Formula, Symmetry, Case, Method, V/N [A^3/atom], expt.
Ruddlesden-Popper barium orthostannate, -, under biaxial strain of -1.2% in the (001) plane, CHGNet 0.3.0+D3(BJ) (machine-learned potential), 16.5, unstrained Ba2SnO4 (I4/mmm): volume 16.17 Å³/atom (diffraction)
Sr2TiNbO6, "P4/mmm, tetragonal", -, GGA-PBEsol, 12.4, -